Simulation summary

According to PBEsol, Ba2Sr2Se3Te (space group Pmmm) (-1% biaxial strain parallel to (001)) has a mean electron effective mass of 0.36 electron masses. At the PBEsol level, intermetallic CoPdNi4 (space group C2/m) (+3% [100] uniaxial strain, lateral dimensions fixed) shows a computed band gap of 0.00 eV. At the PBEsol level, intermetallic Fe5Mn3 (space group I4/mmm) shows an elastic constant C13 of 215.1 GPa, an elastic constant C33 of 316.7 GPa, an elastic constant C44 of 170.7 GPa, a largest spin moment on one atom of 2.123 μB, a Poisson's ratio (Hill average) of 0.314 and a longitudinal speed of sound in a polycrystal of 6.715 km/s. At the MACE-MPA-0 (machine-learned potential) level, Hf4Si2CN (space group P-3m1) shows a formation energy of -0.99 eV per atom. In the lab, BaMnCO3F2 (P63/m) shows a volume of 12.95 Å³/atom (diffraction). According to PBEsol, BaMnCO3F2 (space group P63/m) (spins ferromagnetic) has a volume of 12.6 Å³ per atom. At the r²SCAN level, Pd6Se (palladium selenide) (space group R-3m) (+2% [1-100] uniaxial strain, lateral dimensions fixed) shows a mean distance to the nearest neighbour of 2.627 Å, a shortest distance from Pd to its first shell of neighbours of 2.555 Å and a longest distance from Pd to its first shell of neighbours of 3.207 Å. At the PBEsol level, intermetallic NbV5 (space group P-3m1) (+2% axial strain in the [0001] direction) shows a volume of 13.8 Å³ per atom. At the SCAN0 level, NaLi2Rh3Te6 (sodium lithium rhodium telluride) (space group R-3) shows a computed band gap of 1.34 eV. According to PBEsol, intermetallic Co3Au3Sn2 (space group P-4m2) (remark: doubtful) has a net magnetic moment of 0.03 μB per atom. According to r²SCAN, intermetallic TaAl2 (space group Fddd) has a density of 7.867 g/cm³, a mean distance to the nearest neighbour of 2.716 Å, a lattice constant a of 5.103 Å, a lattice constant b of 8.471 Å, a lattice constant c of 9.176 Å and a shortest distance from Al to another atom of 2.716 Å. According to PBEsol, intermetallic V2CoSn (space group Immm) has a density of states within about 0.2 eV of the Fermi level of 0.927 states/eV per atom and a mean Fermi velocity of 2.818 10⁵ m/s. At the PBEsol level, antiperovskite Sc3InN (space group Pm-3m) (+1.5% axial strain in the [001] direction) shows a reflectance at 589 nm of 52.75 %, a refractive index at 589 nm of 4.201, a refractive index at 193 nm of 1.167 and an extinction coefficient at 193 nm of 1.980.